[r²SCAN+rVV10] Au(111) bonded to PtSi(111): equilibrium contact angle = 47 deg
[r²SCAN+SOC] Co4PtGa5 [P4/mmm]: Pt orbital magnetic moment (spin quantization axis along c) = 0.015 μ_B
[r²SCAN+rVV10 and r²SCAN] Cu2MgGeTe4 [I-42m]: hole polaron effective mass = 0.52 m_0
[DFT-r2SCAN] Ir2CoGa [P4/mmm]: Co quadrupolar coupling magnitude = 35.8 MHz, maximum cobalt nuclear quadrupole resonance (NQR) frequency = 7.68 MHz
[DFT-r2SCAN] NiPtIrO6 [P-31c], 193Ir nuclear gamma resonance (NGR) spectrum: Ir Mössbauer ΔEQ = 1.20 mm/s, principal component of the electric field gradient at the iridium site = 7.75 ×10²¹ V/m², asymmetry parameter of the electric field gradient at Ir = 0.00
[r²SCAN+rVV10] NbAs(001) grown on Ba3W2O9(11-20): shortest interatomic distance across the interface = 3.05 angstrom, interfacial dipole = 0.51 eV
[r²SCAN with HSE06 band edges] scheelite-type BaWO4, substitutional Cl impurity at the O site, in the growth that favours it most: defect formation energy at the valence band maximum (q = +1) = -2.02 eV
[r²SCAN+rVV10 with HSE06 band edges] Cu6NbVTe8 [P-42m], substitutional Gd impurity at the Cu site, site 2g at 0 0 0.25, in the growth that favours it most (remark: further charges may be stable): defect formation energy at the valence band maximum (q = +2) = 1.76 eV
[DFT-r2SCAN] NiPd3 [Pmm2]: Ni-3d N(EF) per eV per Ni atom = 1.24, Pd-4d N(EF) per eV per Pd atom = 0.91
[DFT-r2SCAN] V6CoAs [Pm-3]: θCW = -20 K
[r²SCAN+SOC] Ta2Mn3Si [P63/mmc]: Ta orbital magnetic moment (spin quantization axis along c) = -0.007 μ_B, Mn orbital magnetic moment (spin quantization axis along c) = 0.006 μ_B, orbital magnetic moment of manganese with spins along the a axis = 0.013 μ_B
[DFT-r2SCAN] AuF4 [Fdd2]: single-axis rms displacement u_rms (Au, 0 K) = 0.035 angstrom, single-axis rms displacement u_rms (F, 0 K) = 0.071 angstrom
[DFT-r2SCAN] Li3Hg2SbO6 [C2/m]: principal component of the electric field gradient at the mercury site = -12.1 ×10²¹ V/m², asymmetry parameter of the electric field gradient at Hg = 0.92, Hg quadrupolar coupling magnitude = 113 MHz, maximum mercury nuclear quadrupole resonance (NQR) frequency = 63.8 MHz
[r²SCAN+rVV10] Pd3S(110) grown on CuNbO3(110) (remark: this method failed a lab check: work of separation): interface separation energy = 0.89 J/m²
[B3LYP] spinel ZnFe2O4: mean atomic volume = 11 Å3/atom; vs observed: volume = 10.74 Å³/atom (diffraction)
[DFT-r2SCAN] Sc2Au2Sn [P4/mbm]: Au quadrupolar coupling magnitude = 173 MHz, maximum gold nuclear quadrupole resonance (NQR) frequency = 86.6 MHz
[HSE06+SOC] La2CoAlO6 [R-3], holes: S (900 K, doping 1e+18 cm⁻³) = 899 uV/K, S (900 K, doping 1e+19 cm⁻³) = 700 uV/K, S (900 K, doping 1e+20 cm⁻³) = 502 uV/K, S (900 K, doping 1e+21 cm⁻³) = 304 uV/K
[DFT-r2SCAN] Y2NiRu [Fm-3m]: magnetic ordering (Curie) temperature = 168 K, T_MFA = 207 K, θCW = 206 K, magnon bandwidth = 641 meV
[r²SCAN+SOC] ZnSb2 [P21/c] (remark: The undoped crystal's own electrons and holes change the coefficient by 10 μV/K or more up to 10¹⁸ per cm³ at 600 K and up to 10¹⁹ at 900 K, and the second set's often at heavier doping and lower temperature too. Those values hang on the gap, and on giving electrons and holes the same relaxation time. r2SCAN usually makes a gap too narrow. HSE06 gives these bands a gap of 0.80 eV): intrinsic S at 900 K = 21 uV/K
[DFT-r2SCAN] amorphous Al0.9Hf0.1O1.55/InGaAs2 interface (remark: a learned potential made the glass; this method failed its lab check): dielectric film density = 3.883 g/cm³, ε∞ of the gate dielectric = 2.891
[r²SCAN+SOC] Rb3Sb2Br9 [P-3m1]: intrinsic S at 900 K = 13 uV/K
[r²SCAN+rVV10] Ba2MgIr [R3m]: convex hull distance ΔE_hull = 75 meV atom⁻¹, cohesive energy = 3.63 eV/atom, electronic DOS g(EF) = 0.44 per eV per atom, Sommerfeld parameter γ from the bare DOS at EF = 4.20 mJ/(mol K²), calculated density = 5.34 g/cm³
[r²SCAN+SOC] Ba3Fe2InO8 [P-3m1]: orbital moment μL of Fe for spins parallel to [0.50 1 −0.24] = 0.001 μ_B, orbital magnetic moment of iron with spins along the a axis = 0.005 μ_B
[DFT-HSE06] Ce2GeBr2 [R-3m]: theoretical direct band gap = 0.89 eV
[r²SCAN+SOC] ScZrMnCo3 [R3m]: MAE per unit volume = 0.081 MJ/m³, magnetocrystalline anisotropy energy = 0.011 meV per magnetic atom
[r²SCAN+SOC] Cr2CoRu [Immm]: MAE per unit volume = 1.07 MJ/m³, magnetocrystalline anisotropy energy = 0.11 meV per magnetic atom
[r²SCAN+rVV10] OsOCl3 [P42/mnm]: principal component of the electric field gradient at the osmium site = -46.9 ×10²¹ V/m², asymmetry parameter of the electric field gradient at Os = 0.01, Os quadrupolar coupling magnitude = 976 MHz, maximum osmium nuclear quadrupole resonance (NQR) frequency = 488 MHz
[DFT-PBE] rock-salt LiI (remark: without LO-TO splitting): highest-frequency Γ mode without LO–TO splitting = 117 1/cm; vs observed: LiI (Fm-3m): highest zone-centre phonon = 144 cm⁻¹ (film, far-infrared transmission)
[r²SCAN+SOC] SrSn4Te5 [Immm], electrons as charge carriers (remark: The undoped crystal's own electrons and holes change the coefficient by 10 μV/K or more up to 10¹⁸ per cm³ at 600 K and up to 10¹⁹ at 900 K, and the second set's often at heavier doping and lower temperature too. Those values hang on the gap, and on giving electrons and holes the same relaxation time. r2SCAN usually makes a gap too narrow. HSE06 gives these bands a gap of 0.48 eV): maximum power factor per unit relaxation time (PF/τ) at 300 K = 17 ×10¹⁰ W/(m K² s), maximum power factor per unit relaxation time (PF/τ) at 900 K = 140 ×10¹⁰ W/(m K² s)
[DFT-r2SCAN] MgAuAl4Ge2 [R-3m]: principal component of the electric field gradient at the gold site = -3.62 ×10²¹ V/m², asymmetry parameter of the electric field gradient at Au = 0.00
[DFT-r2SCAN] Er5Au2Sb [I4/mcm], 197Au Mössbauer spectrum: Au Mössbauer ΔEQ = -1.98 mm/s, principal component of the electric field gradient at the gold site = -17.5 ×10²¹ V/m², asymmetry parameter of the electric field gradient at Au = 0.65
[DFT-HSE06] CuAlSnSe4 [I-4], vacant Al site: ε(−1/+1) − Ev = 0.48 eV, Ec − ε(−1/+1) = 1.11 eV, ε(−2/−1) − Ev = 1.11 eV, Ec − ε(−2/−1) = 0.47 eV